Comparing methods with experiment: lattice constant a

Ag7Zr6F31 (R-3): calculated: DFT-HSE06 14.03 Å | expt.: 14.009 Å
CaCo3V4O12 (Im-3): calculated: DFT-r2SCAN 7.314 Å | expt.: 7.343 Å
LiNbO3-type ScFeO3: calculated: DFT-PBE 5.222 Å | expt.: 5.197 Å (powder)
BiTeCl (P63mc): calculated: DFT-PBEsol 4.229 Å; DFT-r2SCAN 4.285 Å; PBE+D3(BJ) 4.245 Å; PBE0 4.276 Å; DFT (LDA) 4.202 Å | expt.: 4.245 Å (hexagonal layered low-pressure phase, single crystal, single-crystal XRD)
mackinawite (FeS) (P4/nmm): calculated: rVV10 3.613 Å | expt.: 3.675 Å (mackinawite, sulfur-deficient FeS1-x, x 0.04-0.07); 3.674 Å (tetragonal mackinawite, powder)
PrNi2B2C (I4/mmm): calculated: DFT-PBEsol 3.591 Å | expt.: 3.707 Å (298 K); 3.712 Å (298 K)
CsAgF3 (I4/mcm): calculated: DFT-PBEsol 6.283 Å; DFT-r2SCAN 6.334 Å | expt.: 6.489 Å (powder, X-ray diffraction)
Cs2Hg6S7 (P42nm): calculated: DFT-HSE06 14.19 Å; DFT-r2SCAN 14.14 Å; DFT-PBEsol 13.96 Å; DFT-PBE 14.34 Å; DFT (LDA) 13.75 Å | expt.: 13.958 Å (tetragonal); 14.063 Å (tetragonal, 215 K)
Sc2TiRh5B2 (P4/mbm): calculated: DFT-r2SCAN 9.268 Å | expt.: 9.297 Å (298 K)
NaMnBi (P4/nmm): calculated: DFT-r2SCAN 4.536 Å; DFT-PBEsol 4.405 Å | expt.: 4.527 Å (powder, 16 K, neutron diffraction); 4.571 Å (neutron powder diffraction)
CaMnF6 (R-3): calculated: DFT-PBEsol 5.391 Å; DFT-r2SCAN 5.142 Å | expt.: 5.21 Å (LiSbF6 type)
CeOBiS2 (P4/nmm): calculated: DFT-PBEsol 3.957 Å; rev-vdW-DF2 3.995 Å | expt.: 4.019 Å (single crystal, 293 K, single-crystal X-ray diffraction)
In6PtGe2O9 (Fm-3m): calculated: DFT-PBE 10.22 Å | expt.: 10.06 Å (single crystal, diffraction)
YSeH (P-6m2): calculated: DFT-PBE 3.844 Å; DFT-HSE06 3.825 Å; DFT-r2SCAN 3.839 Å; DFT-PBEsol 3.789 Å | expt.: 3.833 Å
UNi4In (F-43m): calculated: DFT-PBEsol 6.922 Å | expt.: 6.89 Å (UNi5 type)
pyrope (Mg3Al2Si3O12): calculated: PBE0 11.45 Å; DFT (LDA) 11.35 Å; DFT-HSE06 11.44 Å; DFT-PBE 11.57 Å; DFT-r2SCAN 11.44 Å | expt.: 11.459 Å (pyrope); 11.456 Å (298 K, diffraction)